r²SCAN run on monoclinic La2O4Zn in C2/m, (111) facet, top layer Zn, then O finished: filled surface states above valence top = 0.13 eV, tensile surface stress averaged over directions = 1.4 N/m
r2SCAN+rVV10 run on monoclinic Ba5I3P5 in C2/m, (001) facet, top layer I, then Ba, P and P finished: work function = 3.57 eV
r²SCAN run on cubic Cu4InMg in F-43m, (110) facet, top layer half a layer of Cu, then MgCu2In finished: surface energy = 1.39 J/m²
r²SCAN run on monoclinic B2La5N6 in C2/m, neutral La vacancy (V_La), Wyckoff position 4i (0.31, 0, 0.18), La-rich limit finished: formation energy = 4.46 eV
r²SCAN run on Hf3.75Sc1.25Ge4 in Pnma, random mixed crystal finished: mixing energy = 13.8 meV/atom, interaction parameter = 0.132 eV per shared site, net spin moment = 0.00 μB/atom, density = 9.95 g/cm³, volume above Vegard's law = -0.3 %
DD-RSH-CAM run on sillenite bismuth silicon oxide, H at an interstitial site (H_i) finished: transition level above valence band (+1/-1) = 3.49 eV, transition level below conduction band (+1/-1) = 0.78 eV
r2SCAN with HSE06 band edges run on monoclinic IrSb2 in P2_1/c, Sn on the Sb site (Sn_Sb), 4e (0.35, 0.13, 0.62) finished: transition level above valence band (0/-1) = 0.01 eV, transition level below conduction band (0/-1) = 0.76 eV
r2SCAN+rVV10 with HSE06 band edges run on trigonal Ge3Se2Te in P3m1, Te-on-Ge antisite defect (Te_Ge), growth environment in which the defect forms most readily, lattice site 1b (1/3, 2/3, 0.32) (remark: further charges may be stable) finished: formation energy with Fermi level in mid gap = 1.36 eV
HSE06 run on rhombohedral Cd3Cl8Hg in R-3m, Hg self-interstitial (Hg_i) (remark: further charges may be stable) finished: transition level above valence band (+2/+1) = 2.40 eV, transition level below conduction band (+2/+1) = 1.38 eV, transition level above valence band (+1/0) = 2.49 eV, transition level below conduction band (+1/0) = 1.29 eV
r2SCAN with HSE06 band edges run on CrVO4-type indium orthophosphate, Li at an interstitial site (Li_i), growth conditions most conducive to defect formation (remark: further charges may be stable) finished: formation energy with Fermi level in mid gap = -0.70 eV
r2SCAN+rVV10 run on orthorhombic Ba4GeS8Si in Pmc2_1, (110) facet, top layer 2 S (out of Ba2GeSiS4), then Ba2GeSiS2 (out of Ba2GeSiS4) and 3 S finished: surface energy = 0.71 J/m²
PBE0 run on α-quartz GeO2 in P3121, vacancy of Ge next to interstitial H (remark: v_Ge–H_i(+1) can rearrange into a lower defect; v_Ge–H_i can rearrange into a lower defect; v_Ge can rearrange into a lower defect) finished: binding energy (positive if they attract) (v_Ge(0) + H_i(+1) → v_Ge–H_i(+1)) = 1.52 eV
r²SCAN run on cubic MnPtSb in F-43m finished: nearest neighbours (Mn–Pt) = 2.69 Å, nearest neighbours (Pt–Sb) = 2.69 Å
r2SCAN+rVV10 run on 2H-MoS2 in P63/mmc, (0001) surface, ending in S over Mo, from the bulk band edges finished: electron affinity = 4.45 eV; vs measured: MoS2 (P63/mmc): electron affinity = 4 eV
r²SCAN run on perovskite-type BCeRh3, (110) facet, top layer half a layer of Rh, then CeRhB finished: surface energy = 1.90 J/m²
r2SCAN+U run on (Ni0.75Fe0.25)2GeO4 in Fd-3m, random mixed crystal finished: formation energy = -1.62 eV per atom
r²SCAN run on monoclinic yttrium ultraphosphate (YP5O14) in C2/c, neutral O vacancy (V_O), 8f (0.15, 0.45, 0.82), under oxygen-rich growth conditions finished: unrelaxed formation energy = 4.23 eV, change of net moment = 0.0 μB
r2SCAN+rVV10 run on SrRuGe in P4/nmm finished: formation energy = -0.52 eV per atom
DD-RSH-CAM run on rhombohedral F6IrY in R-3, H at an interstitial site (H_i) finished: transition level above valence band (+1/-1) = 4.20 eV, transition level below conduction band (+1/-1) = 4.11 eV
DD-RSH-CAM run on spinel tritin tetranitride, N vacancy (V_N) finished: transition level above valence band (+3/+2) = 0.80 eV, transition level below conduction band (+3/+2) = 0.86 eV, transition level above valence band (+2/+1) = 0.86 eV, transition level below conduction band (+2/+1) = 0.80 eV, transition level above valence band (+1/0) = 1.66 eV, transition level below conduction band (+1/0) = 0.00 eV
r²SCAN run on monoclinic CdS3Zn2 in Cc, (33-1) facet, top layer CdS3Zn2, then CdS3Zn2, from the bulk band edges finished: ionization energy = 6.32 eV
r²SCAN run on tetragonal F4PdSr in I4/mcm, (112) facet, top layer F, then 2 F, from the bulk band edges finished: ionization energy = 6.11 eV
r²SCAN run on hexagonal BBaFO3Zn in P-6 finished: volume = 13.6 Å³ per atom; vs measured: volume = 13.59 Å³/atom (diffraction)
HSE06 run on β-trisilicon tetranitride, C-C pair (C_Si–C_Si) finished: binding energy (positive if they attract) (C_Si(0) + C_Si(+1) → C_Si–C_Si(+1)) = 0.76 eV, binding energy (positive if they attract) (C_Si(0) + C_Si(0) → C_Si–C_Si(0)) = -0.11 eV, binding energy (positive if they attract) (C_Si(-2) + C_Si(0) → C_Si–C_Si(-2)) = 2.01 eV